Q: What does DFT (LDA) give for orthorhombic Ca2MgSe3 (space group Immm, #71)?
A: The theoretical band gap is 2.14 eV.

Q: What does MS-PBEl give for monoclinic CsRbHfBr4I2 (space group Cm, #8)?
A: The theoretical band gap is 3.18 eV.

Task: estimate the DFT (r2SCAN) result for Al3P2As (space group P3m1) (+0.75% biaxial strain in the (0001) plane).
Answer: theoretical band gap 1.75 eV

Task: estimate the MS2 result for Rb2CaMgF6 (space group Fm-3m) (at 3 GPa).
Answer: theoretical band gap 7.76 eV

Task: estimate the hybrid DFT (HSE06) result for orthorhombic GaAl3As3Bi (space group Pmm2, #25).
Answer: theoretical band gap 1.12 eV

Task: estimate the HLE17 result for trigonal GeSn2Te3 (space group P-3m1, #164).
Answer: theoretical band gap 0.55 eV

Task: estimate the hybrid DFT (HSE06) result for SrAl2Se4 (space group Cccm).
Answer: theoretical band gap 4.05 eV

Task: estimate the DFT-PBEsol result for Cs2SrCl4 (space group I4/mmm) (on the lattice of Cs2CaCl4).
Answer: theoretical band gap 5.17 eV

Task: estimate the DFT-PBEsol result for ScZr2Zn (space group I-4m2).
Answer: theoretical band gap 0.00 eV

Task: estimate the DFT (r2SCAN) result for Mg2Pb2SnS5 (space group R3m) (at 2 GPa).
Answer: theoretical band gap 0.41 eV

Task: estimate the HSE06+D3 result for tetragonal MgS (magnesium sulphide) (space group P4/nmm, #129).
Answer: theoretical band gap 3.75 eV

Task: estimate the BEEF-vdW result for trigonal Ag2Ga2STe3 (space group P3m1, #156) (with the lattice vectors of In2Ga2STe3).
Answer: theoretical band gap 0.00 eV

Task: estimate the hybrid DFT (HSE06) result for hexagonal PbAt2 (space group P63mc, #186) (-1.2% [11-20] uniaxial strain).
Answer: theoretical band gap 2.11 eV

Task: estimate the hybrid DFT (HSE06) result for wurtzite CdSe (space group P63mc) (+2% biaxial strain in the (10-10) plane).
Answer: theoretical band gap 1.41 eV
As measured, unstrained CdSe (α, P63mc) has a band gap of 1.74 eV (298 K).

Q: What does SOGGA11 give for tetragonal Zr2Ta2AgAu (space group P4mm, #99)?
A: The theoretical band gap is 0.00 eV.

Q: What does DFT (r2SCAN) give for tetragonal TaRu5Si4 (space group P4/mmm, #123) (under an applied pressure of 4 GPa)?
A: The theoretical band gap is 0.00 eV.

Q: What does GW (G₀W₀@HSE06) give for tetragonal Ga4GeP2Se (space group I-42m, #121)?
A: The theoretical band gap is 1.75 eV.

Q: What does hybrid DFT (HSE06) give for tetragonal ScPt2Ga (space group I-4m2, #119)?
A: The theoretical band gap is 0.00 eV.

Task: estimate the HISS result for hexagonal Ti4ZnInO2 (space group P-6m2, #187) (under biaxial strain of +2.4% in the (10-10) plane).
Answer: theoretical band gap 0.00 eV

Task: estimate the DFT (r2SCAN) result for HfV2O4 (space group I41/amd).
Answer: theoretical band gap 1.74 eV

Q: What does DFT-PBEsol give for orthorhombic CsClF2 (space group Pnnm, #58)?
A: The theoretical band gap is 3.78 eV.

Q: What does DFT (LDA) give for rhombohedral SrPdH6 (space group R-3m, #166) (-1.5% [0001] uniaxial strain)?
A: The theoretical band gap is 1.65 eV.

Task: estimate the DSH result for bismuthinite (Bi2S3) (space group Pnma).
Answer: theoretical band gap 2.01 eV
As measured, Bi2S3 (Pnma) has a band gap of 1.3 eV (orthorhombic).

Q: What does GW (G₀W₀@r2SCAN) give for orthorhombic Be2HgSSe2 (space group Cmc21, #36)?
A: The theoretical band gap is 3.17 eV.